Calculated properties

formula, space group, system, lab value, functional, remark, result
MgPbAs2, P3m1, -, -, PET-OMAD-S (machine-learned potential), -, elastic modulus C44 13.13 GPa; Poisson's ratio (Hill) 0.333; aggregate compressional wave velocity V_P 3.288 km/s; v_t (polycrystal) 1.646 km/s; Debye characteristic temperature from elastic data 179.1 K
Hg4ZnSe5, R3m, -, -, PET-MAD-S 1.6 (machine-learned potential), -, elastic modulus C44 13.88 GPa; Poisson's ratio (Hill) 0.358; aggregate compressional wave velocity V_P 3.037 km/s; v_t (polycrystal) 1.428 km/s; Debye characteristic temperature from elastic data 157.0 K
MoSiC2, R3m, -, -, PET-OMat-S (machine-learned potential), -, elastic modulus C44 57.23 GPa; Poisson's ratio (Hill) 0.352; aggregate compressional wave velocity V_P 7.408 km/s; v_t (polycrystal) 3.542 km/s; Debye characteristic temperature from elastic data 523.4 K
fcc platinum, -, -, "C44 76 GPa (fcc), Poisson's ratio 0.39, longitudinal speed of sound 3.96 km/s (polycrystal, 293 K), transverse speed of sound 1730 m/s (293 K), Debye temperature 240 K (compiled low-temperature limit)", DFT (PBE), -, elastic modulus C44 63.34 GPa; Poisson's ratio (Hill) 0.398; aggregate compressional wave velocity V_P 3.940 km/s; v_t (polycrystal) 1.620 km/s; Debye characteristic temperature from elastic data 218.4 K
barium iron tantalate, P4/mmm, -, -, PET-OMat-S (machine-learned potential), not the ground state, elastic modulus C44 96.51 GPa; Poisson's ratio (Hill) 0.235; aggregate compressional wave velocity V_P 6.035 km/s; v_t (polycrystal) 3.551 km/s; Debye characteristic temperature from elastic data 487.5 K
CaZn9Co2, P6/mmm, -, -, PET-OMat-S (machine-learned potential), doubtful: it relaxed to a cell whose proportions differ from the given one's by over 8%, elastic modulus C44 37.74 GPa; Poisson's ratio (Hill) 0.302; aggregate compressional wave velocity V_P 3.599 km/s; v_t (polycrystal) 1.917 km/s; Debye characteristic temperature from elastic data 253.4 K
LaGaTe3, P3m1, -, -, MACE-MPA-0+D3(BJ) (machine-learned potential), doubtful: it relaxed to a cell whose proportions differ from the given one's by over 8%, elastic modulus C44 15.18 GPa; Poisson's ratio (Hill) 0.393
BaHfO2S, P4/mmm, -, -, SevenNet-0 (machine-learned potential), -, elastic modulus C44 45.84 GPa; Poisson's ratio (Hill) 0.282; aggregate compressional wave velocity V_P 5.799 km/s; v_t (polycrystal) 3.196 km/s; Debye characteristic temperature from elastic data 403.1 K
Ga3PAs2, P3m1, -, -, PET-OMAD-S (machine-learned potential), -, elastic modulus C44 33.54 GPa
MgMn6Ga3As3, P-6m2, -, -, PET-OMat-S (machine-learned potential), -, elastic modulus C44 55.47 GPa; Poisson's ratio (Hill) 0.249; aggregate compressional wave velocity V_P 5.563 km/s; v_t (polycrystal) 3.218 km/s; Debye characteristic temperature from elastic data 437.7 K
delta-hafnium nitride, -, -, "C44 150 GPa (rock salt), Poisson's ratio 0.25 (cubic), Debye temperature 421 K (B1, calorimetric, computed per mole of metal atoms only, low-temperature specific heat)", DFT (PBEsol), -, elastic modulus C44 126.3 GPa; Poisson's ratio (Hill) 0.254; aggregate compressional wave velocity V_P 6.090 km/s; v_t (polycrystal) 3.496 km/s; Debye characteristic temperature from elastic data 514.9 K
rock salt tantalum carbide, -, -, "C44 190 GPa (B1, single crystal, neutron data), plasma energy 7.9 eV (fit to optical phase data), Poisson's ratio 0.24 (298 K)", DFT (PBEsol), -, elastic modulus C44 180.6 GPa; ħω_p (directional average) 8.277 eV; directionally averaged resistivity–mean free path product 6.972 10⁻¹⁶ Ω m²; Poisson's ratio (Hill) 0.232; aggregate compressional wave velocity V_P 6.663 km/s; v_t (polycrystal) 3.937 km/s
B2 PdAl, Pm-3m, -, melting point 1918 K, r2SCAN meta-GGA, -, elastic modulus C44 92.33 GPa; melting point 1787 K; Poisson's ratio (Hill) 0.346; aggregate compressional wave velocity V_P 5.681 km/s; v_t (polycrystal) 2.753 km/s; Debye characteristic temperature from elastic data 380.2 K
GdHgTl, P63/mmc, -, -, MACE-MPA-0 (machine-learned potential), -, elastic modulus C44 22.80 GPa; Poisson's ratio (Hill) 0.303; aggregate compressional wave velocity V_P 2.527 km/s; v_t (polycrystal) 1.343 km/s; Debye characteristic temperature from elastic data 150.4 K
ZnSiN2, P3m1, -, -, PET-MAD-S 1.6 (machine-learned potential), -, elastic modulus C44 82.59 GPa
CsKPtCl3Br3, R3m, on the lattice of CsRbPtCl3Br3, -, PET-MAD-S 1.6 (machine-learned potential), -, elastic modulus C44 5.42 GPa
MnCo5Pd2, P3m1, -, -, MACE-MPA-0 (machine-learned potential), -, elastic modulus C44 46.15 GPa
AgAuPd2In8, P422, -, -, PET-OMat-S (machine-learned potential), -, elastic modulus C44 11.10 GPa; Poisson's ratio (Hill) 0.392; aggregate compressional wave velocity V_P 2.922 km/s; v_t (polycrystal) 1.234 km/s; Debye characteristic temperature from elastic data 148.0 K
CdHgZnTe3, P3m1, -, -, Stillinger-Weber (force field), -, elastic modulus C44 15.19 GPa; Poisson's ratio (Hill) 0.327; aggregate compressional wave velocity V_P 3.274 km/s; v_t (polycrystal) 1.659 km/s; Debye characteristic temperature from elastic data 174.6 K
BaZn2CTe, P3m1, -, -, DFT (PBE), -, elastic modulus C44 25.81 GPa; Poisson's ratio (Hill) 0.341; aggregate compressional wave velocity V_P 3.517 km/s; v_t (polycrystal) 1.726 km/s; Debye characteristic temperature from elastic data 203.6 K
Ca3TiO5, I4/mcm, -, -, MACE-MPA-0 (machine-learned potential), -, elastic modulus C44 28.55 GPa; Poisson's ratio (Hill) 0.309; aggregate compressional wave velocity V_P 6.450 km/s; v_t (polycrystal) 3.393 km/s; Debye characteristic temperature from elastic data 472.6 K
CoCuAl2, P-6m2, -, -, EAM (force field), doubtful: it relaxed to a cell whose proportions differ from the given one's by over 8%, elastic modulus C44 19.08 GPa; Poisson's ratio (Hill) 0.352; aggregate compressional wave velocity V_P 4.628 km/s; v_t (polycrystal) 2.211 km/s; Debye characteristic temperature from elastic data 307.4 K
FePdNi6, P4/mmm, -, -, EAM (force field), -, elastic modulus C44 103.2 GPa; Poisson's ratio (Hill) 0.317; aggregate compressional wave velocity V_P 5.167 km/s; v_t (polycrystal) 2.676 km/s; Debye characteristic temperature from elastic data 394.6 K
Y3Al2InN6, P31m, -, -, PET-OMat-S (machine-learned potential), -, elastic modulus C44 48.06 GPa; Poisson's ratio (Hill) 0.336; aggregate compressional wave velocity V_P 6.219 km/s; v_t (polycrystal) 3.093 km/s; Debye characteristic temperature from elastic data 416.7 K